NbWS2Se2, 2D slab, in-plane strain: +1.5%, biaxial by RPBE => density of states N(E) averaged over approximately E_F ± 0.2 eV 0.484 states/eV per atom
W2MoReTe8 (space group Pm), at 2 GPa by DFT-LDA => density of states N(E) averaged over approximately E_F ± 0.4 eV 0.411 states/eV per atom
NiAs2O6 (space group P-31m) by DFT (PBEsol) => length of lattice vector a 4.801 angstrom, c-axis length 4.387 angstrom, density ρ 5.774 g/cm^3, mean distance to the closest neighbouring atom 1.875 angstrom; vs experimental value: a = 4.758, c = 4.435 Å (neutron powder diffraction)
Cd4Hg4S7Se (space group Pm), +0.5% biaxial strain in the (001) plane by RPBE => calculated band gap 0.42 eV
Zr2TiSiO8 (space group Cmm2) by rigid-ion Morse (force field) => lowest Γ-point phonon frequency excluding acoustic modes (imaginary reported as negative) 179.8 cm⁻¹
MgZn2O3 (space group Cmc21) by PBE0@PBE => calculated direct gap E_g,dir 4.036 eV; vs experimental value: MgZn2O3 (alloy, P63mc): band gap 3.99 eV (film, optical transmission)
In5PS4Cl2 (space group Amm2) by revPBE (remark: doubtful) => CBM effective mass 0.40 m_0
NiCoB2 (space group P21/m) by LDA (VWN) => density of states N(E) averaged over approximately E_F ± 0.2 eV 0.497 states/eV per atom
ZrSiC2 (space group P63mc) by MACE-MPA-0 (machine-learned potential) (remark: without LO-TO splitting) => highest-frequency Γ mode without LO–TO splitting 648 cm⁻¹
CaIn2Te4 (space group I-4) by DFT (PBEsol) => volume 34.7 Å3/atom
NiSiAs (space group F-43m) by r2SCAN meta-GGA => ΔE_f -0.07 eV/atom
LiBr (space group P63/mmc) by PBE0 => calculated band gap 6.74 eV; vs experimental value: LiBr (rock salt, Fm-3m): band gap 7.6 eV (mostly low-temperature values)
FePTe3 (space group C2/m) by rev-vdW-DF2 => volume 24.3 Å3/atom
Hf2SnPtS8 (space group P2/m) by revPBE => harmonic average of the effective mass of holes over crystal directions 0.664 m_0
Ge2ZnO3 (space group C2/m) by r2SCAN meta-GGA => avg. NN distance at the Ge site (4 neighbors) 2.002 angstrom
Ba2SnTiO6 (space group P4mm) by DFT (PBEsol) => calculated band gap 2.56 eV
CaZnFe4O8 (space group R3m), uniaxial strain ε = -3% along [1-100] by DFT (PBE) => length of lattice vector a 5.838 angstrom, c-axis length 15.57 angstrom, density ρ 4.841 g/cm^3
IrCo (space group R-3m) by r2SCAN meta-GGA (remark: not the ground state) => density of states N(E) averaged over approximately E_F ± 0.2 eV 1.150 states/eV per atom, avg. Fermi velocity v_F 3.987 10⁵ m/s, spin polarization around the Fermi energy -47.99 %, maximum spin magnetic moment on a single atom 2.096 μB
FeCoPdNi (space group Pmmm), ε_biax = -1.5% in the (100) plane by EAM (force field) => volume 12.2 Å3/atom
Sb2O5 (space group P21/c), ε_biax = +0.8% in the (100) plane by r2SCAN meta-GGA => volume 11.6 Å3/atom; vs experimental value: unstrained Sb2O5 (C2/c): volume 11.37 Å³/atom (diffraction)
CoAgAl (space group I4mm) by DFT (PBEsol) => density of states N(E) averaged over approximately E_F ± 0.2 eV 0.479 states/eV per atom, avg. Fermi velocity v_F 4.293 10⁵ m/s, Voigt–Reuss–Hill shear modulus 64.33 GPa, E_Hill 168.6 GPa, C11 223.9 GPa, C12 107.3 GPa
ordered Sc0.5In0.5N (space group R-3m), +1% biaxial (0001) strain at constant perpendicular cell length by DFT (PBE) => strain energy per atom 3.175 meV/atom, mean biaxial stress (tension positive) 4.338 GPa
ordered PtS0.5SeTe0.5 (space group Pm), ε_biax = -3.6% in the (100) plane by PBE+D3(BJ) => maximum first-shell Pt–neighbour separation r_max 2.654 angstrom, out-of-plane strain normal to (100) 6.226 %
cubic Ag2O (space group Pn-3m), +1.6% biaxial strain in the (001) plane, other dimensions held by DFT-LDA => lowest Γ-point phonon frequency excluding acoustic modes (imaginary reported as negative) 32.93 cm⁻¹
GaAlSb2 (space group Cm), +4.5% shear strain between [100] and [010] by PET-MAD-S 1.6 (machine-learned potential) => strain energy per atom 3.906 meV/atom, shear stress component 0.990 GPa
Cs2BiSbO4 (space group C2), C2 order with 33% unlike pairs by r2SCAN meta-GGA (remark: doubtful: it includes the strain energy of another functional's geometry) => ΔE_f -1.58 eV/atom
ordered Ca3AsCl1.5Br1.5 (space group Pmmm), ε_biax = -1.5% in the (001) plane by DFT (PBEsol) => harmonic average of the effective mass of holes over crystal directions 0.350 m_0, strain energy per atom 4.775 meV/atom, mean biaxial stress (tension positive) -1.710 GPa
Al3B5N8 (space group P3m1) by r2SCAN+D3(BJ) => density of states N(E) averaged over approximately E_F ± 0.4 eV 0.158 states/eV per atom
FeAlN2O8 (space group C2) by revPBE => harmonic average of the effective mass of holes over crystal directions 3.186 m_0, maximum spin magnetic moment on a single atom 3.823 μB
SiGeN2O (space group Cc) by DFT (PBE) => CBM effective mass 0.43 m_0
MoSeTe (space group P-6m2) by rev-vdW-DF2 => Voigt–Reuss–Hill shear modulus 33.42 GPa, E_Hill 80.48 GPa, C11 151.4 GPa, C12 35.87 GPa, C13 12.51 GPa
ordered MnSe0.25Te0.75 (space group P4mm), ε_biax = -0.5% in the (001) plane by r2SCAN+rVV10 => maximum spin magnetic moment on a single atom 4.004 μB